First-principles data

According to r²SCAN+rVV10, RbLi2InCl6 (R-3, no. 148) has a mean Bader charge (Rb) of 0.89 e, a mean Bader charge (Li) of 0.91 e, a mean Bader charge (In) of 1.75 e and a mean Bader charge (Cl) of -0.74 e. At the r²SCAN+rVV10 level, As2TeSeI2 (Pm, no. 6) shows a volume of 31.6 Å³/atom. According to r²SCAN+U, BaCo(SO4)2 (P-1, no. 2) has a theoretical least direct gap slope with log volume of -0.36 eV, a log moment slope with log volume of 0.01 and a hydrostatic bulk modulus of 45.1 GPa. According to r2SCAN, Nb4SiBi2 (I4/mcm) has a permittivity at 633 nm (ε1) of 8.2 and a permittivity at 633 nm (ε2) of 23. At the r²SCAN+rVV10 level, Rb3Ho3US8 (R-3m, no. 166) shows a distance to the next valence band of its spin of 0.06 eV. At the r2SCAN level, Co2PdPt4Cu (P4mm, no. 99) shows a plasma frequency of 6.14 eV, a rms Fermi velocity of 4.86 ×10⁵ m/s, a resistivity times mean free path of 7.59 ×10⁻¹⁶ Ω m², a lowest plasma frequency of 4.45 eV, a highest plasma frequency of 6.82 eV and a resistivity times mean free path along best axis of 5.96 ×10⁻¹⁶ Ω m². According to r2SCAN, the Mössbauer signal from 155Gd nuclei in K3GdTe2O9 (P63/mmc, no. 194) has an isomer shift against a source in SmPd3 (Gd) of 0.55 mm/s, a quadrupole coupling (Gd) of 0.66 mm/s, a field gradient Vzz (Gd) of 1.49 ×10²¹ V/m² and a field gradient's asymmetry (Gd) of 0.00. At the r2SCAN level, ScSi3 (Cmcm) shows a colour CIELAB (L*) of 82, a colour CIELAB (a*) of -1, a colour CIELAB (b*) of 3 and a colour CIELAB (C*) of 4. At the r2SCAN level, Sc3Hf4TaN8 (R-3m) shows an electrons per atom (filled shells, N 2p) of 4.2 and a band centre from the Fermi level (filled shells, N 2p) of -5.48 eV. At the r²SCAN shifted to the HSE06 gap level, BiCuW2O8 (P-1, no. 2) shows a refractive index at long wavelengths of 2.37, an electronic permittivity of 5.64, a refractive index at 589 nm of 2.56, a birefringence at long wavelengths of 0.335, a birefringence at 589 nm of 0.484 and an onset of direct absorption at 1 per μm of 2.56 eV. At the r2SCAN level, Li2Ga (Cmcm, no. 63) shows a colour CIELAB (L*) of 71, a colour CIELAB (a*) of 0.00, a colour CIELAB (b*) of -1 and a colour CIELAB (C*) of 1. According to r2SCAN, Cs2ZnF4 (I4/mmm, no. 139) has a r2SCAN gap without the coupling of 5.41 eV. According to HSE06, RaAc2Mn2O7 (I4/mmm, no. 139) has a theoretical gap of one spin of 4.70 eV. According to r²SCAN+U, CsLiNpCl6 (P-31c) has a quadrupole coupling size (Li) of 0.0087 MHz, a highest NQR line (Li) of 0.0043 MHz, a field gradient Vzz (Cl) of 4.56 ×10²¹ V/m², a field gradient's asymmetry (Cl) of 0.60, a quadrupole coupling size (Cl) of 9.00 MHz and a highest NQR line (Cl) of 4.76 MHz. According to r²SCAN+rVV10 shifted to the HSE06 gap, K2PbUTe4 (P2/m) has a refractive index at long wavelengths of 2.64, an electronic permittivity of 6.97, a refractive index at 589 nm of 3.11, a birefringence at long wavelengths of 0.305, a birefringence at 589 nm of 0.728 and an onset of direct absorption at 1 per μm of 1.97 eV. According to r²SCAN+rVV10, RbScPuBr6 (P-31c, no. 163) has a shear modulus of 4.9 GPa, a Young's modulus of 13.1 GPa, a Poisson ratio of 0.34, a density of 4.27 g/cm³, a hydrostatic bulk modulus of 10.7 GPa and a universal anisotropy index of 4.0. According to r²SCAN+U, Ca3FeAlHf2SiO12 (I-42d) has an electron density of states mass of 20 m_e, an effective density of conduction states at 300 K of 2.3e+21 per cm³, a distance to the next conduction band of its spin of 0.00 eV, a hole mass of 8.0 m_e, a hole density of states mass of 6.6 m_e and an effective density of valence states at 300 K of 4.2e+20 per cm³. According to r2SCAN, TbDy2YN4 (P2/m, no. 10) has an energy of formation of -1.97 eV/atom. According to r2SCAN, TaMo2Fe9 (R-3m) has a mean Bader basin volume (Ta) of 16.0 Å³, a mean Bader basin volume (Mo) of 15.8 Å³ and a mean Bader basin volume (Fe) of 12.0 Å³. According to r2SCAN, Ce2PtGa (Amm2, no. 38) has a states at Fermi level with spin-orbit coupling of 1.20 per eV per atom. Experiment gives VMnFeAl (F-43m) a saturation moment per atom of 0.21 μB (quaternary Heusler with Fe/Mn disorder, 3 K, isothermal magnetization). According to r2SCAN, VMnFeAl (F-43m) has a magnetisation of 0.89 T and a spin polarisation at Fermi level of -24 %. According to r2SCAN, Sc2PtAu6 (C2/m) has an interband ε2 (0.5 eV) of 58, an interband ε2 (0.75 eV) of 32, an interband ε2 (1 eV) of 29, an interband ε2 (1.25 eV) of 24, an interband ε2 (1.5 eV) of 21 and an interband ε2 (2 eV) of 18. According to r2SCAN, elpasolite-type Cs2AgInF6 has a distance to the next valence band of 0.00 eV. According to r2SCAN, LaNiCu (P-6m2, no. 187) has a mean Bader charge (La) of 1.43 e, a mean Bader charge (Ni) of -0.78 e and a mean Bader charge (Cu) of -0.65 e. At the r2SCAN level, CaCu9Ag2 (R-3m, no. 166) shows an electrons per atom (filled shells, Cu 3d) of 9.8, a band centre from the Fermi level (filled shells, Cu 3d) of -3.01 eV, an electrons per atom (filled shells, Ag 4d) of 9.9 and a band centre from the Fermi level (filled shells, Ag 4d) of -4.83 eV. At the r2SCAN level, NaVO2F2 (P21) shows a hole mass (along b) of 0.79 m_e and a hole mass (at 5° from [101]) of 12 m_e. At the r2SCAN level, Yb2Si5N8 (Cc) shows an electron mass (along [10−1]) of 0.62 m_e, an electron mass (along b) of 0.67 m_e and an electron mass (at 24° from [101]) of 0.70 m_e. According to r2SCAN, SrCu2GaS4 (I-42m, no. 121) has a volume of 19.8 Å³/atom. According to r²SCAN+rVV10, C16H10ClNO2 (P-1, no. 2) has a quadrupole coupling size (Cl) of 70.6 MHz and a highest NQR line (Cl) of 35.5 MHz. According to r²SCAN+rVV10, CsZnIn2Br5 (I4/mcm, no. 140) has an energy above hull of 3 meV/atom, a cohesive energy of 2.83 eV/atom and a density of 4.72 g/cm³. At the r2SCAN level, Sc3NiPt2 (P-3m1, no. 164) shows a theoretical band gap of 0.00 eV. According to HSE06, TlSrCrCl6 (P-31c, no. 163) has a sizes of the largest moments within atomic spheres (Cr) of 2.78 μB.